Calculated properties

Task: estimate the HSE06 result for glaserite-type K$_{1.5}$Na$_{0.5}$MoO$_4$ [P$\bar{3}$m1, trigonal].
Answer: magnetic moment per atom 0.00 μB/atom

Q: What does r2SCAN give for La2NI2Cl [Ibam]?
A: The volume is 30.6 A^3/atom.

Q: What does r2SCAN+U fit to orders give for Li2AgFeF6 [R3] (transition: Néel)?
A: The Weiss constant from a fit to ordered spin states is -5 K.

Task: estimate the PET-OMat, Reuss's bound at 300 K (on a structure that the potential relaxed and DFT didn't) result for Ni3Tl2S2 [R-3m].
Answer: MLFF Reuss bound on the bulk modulus at room temperature 37 GPa

Q: What does r2SCAN+rVV10 give for Tl4GeS4 [Cc]?
A: The volume is 27.3 A^3/atom.
Measurements on Tl4GeS4 (Cc) find a volume of 27.51 Å³/atom (diffraction).

Q: What does r2SCAN give for the scandium beryllium carbide ScBeC [P$\bar{6}$m2, hexagonal]?
A: The bulk resistivity at room temperature is 14.5 micro-ohm cm.

Task: estimate the r2SCAN result for the potassium lithium hafnium telluride K$_2$Li$_2$HfTe$_4$ [C2/m, monoclinic].
Answer: ε(0) 22.5

Q: What does LDA give for the barium magnesium chloride Ba$_2$MgCl$_6$ [Fm$\bar{3}$m, cubic]?
A: The TDDFT reflectance at 58.4 nm is 16.9 %, the TDDFT reflectance at 30.4 nm is 0.54 %, the TDDFT absorption depth at 58.4 nm is 7.3 nm, the TDDFT absorption depth at 30.4 nm is 101.5 nm and the optical penetration depth at 30.4 nm divided by that at 58.4 nm is 13.9.

Q: What does r2SCAN+rVV10 give for P2 Se6 Sn2 [R$\bar{3}$, rhombohedral]?
A: The conduction-band effective mass is 0.37 m_0.

Task: estimate the PBE result for the lithium lead oxide Li$_2$PbO$_2$ [Fdd2, orthorhombic].
Answer: m*$_e$ along the lightest axis 0.455 m_0, m*$_e$ along the heaviest axis 0.624 m_0, conduction-band density of states effective mass 0.496 m_0, vertical energy gap from the conduction band edge to the next band up 0.70 eV, m$_h$* along the lightest direction 1.445 m_0 and maximum eigenvalue of the hole effective-mass tensor 2.571 m_0

Task: estimate the r2SCAN result for LiAuBi intermetallic [F$\bar{4}$3m, cubic].
Answer: volume 23.2 A^3/atom

Task: estimate the r2SCAN result for the strontium cobalt hydride Sr$_2$CoH$_6$ [Fm$\bar{3}$m, cubic].
Answer: maximum magnetic moment on an individual atom 0.52 Bohr magnetons, μ$_{0M}$ 0.00 T, absolute spin polarisation at the Fermi level 0.0 % and energy of the lowest non-ferromagnetic order relative to the ferromagnetic state -29.5 meV per magnetic atom

Q: What does an optimally tuned hybrid (PBE-based) give for the thallium barium sulfide Tl$_2$BaS$_2$ [R$\bar{3}$m, rhombohedral]?
A: The tuned amount of Fock exchange in the short range is 23.2 % and the mean-square spread of the Wannier orbital chosen for optimal tuning is 4.93 Å².

Task: estimate the r2SCAN with spin-orbit coupling result for TlAuS2 [I-42d].
Answer: E$_{inv}$ (r2SCAN, negative for inverted bands) -1.43 eV

Task: estimate the r2SCAN, from the Fermi surface result for RhSn intermetallic [P2$_1$/c, monoclinic].
Answer: ⟨ω$_p$⟩ 2.03 eV

Q: What does r2SCAN give for Zn3Al4Zr3N10 [R3m] (gap: HSE06, wavelength: 589, thickness: 500)?
A: The calculated Kane energy E$_P$ of the lowest direct interband transition is 0.00 eV.